Computed values

In the lab, unstrained GaAsO4 (P3121) shows a volume of 13.63 Å³/atom (293 K, diffraction). We ran PET-MAD-S 1.6 (machine-learned potential) on α-gallium arsenate (+0.8% biaxial strain in the (10-10) plane) and found that its volume is 14 Å³/atom.
We ran MACE-MPA-0 (machine-learned potential) on Au2SrSnO4 in P-3m1 and found that its volume is 18 Å³/atom.
When dihafnium nitride in P4_2/mnm, tetragonal is calculated with r²SCAN, the volume is 15 Å³/atom.
When PtPd2 in Cmcm, orthorhombic is calculated with PBEsol, the volume is 15 Å³/atom.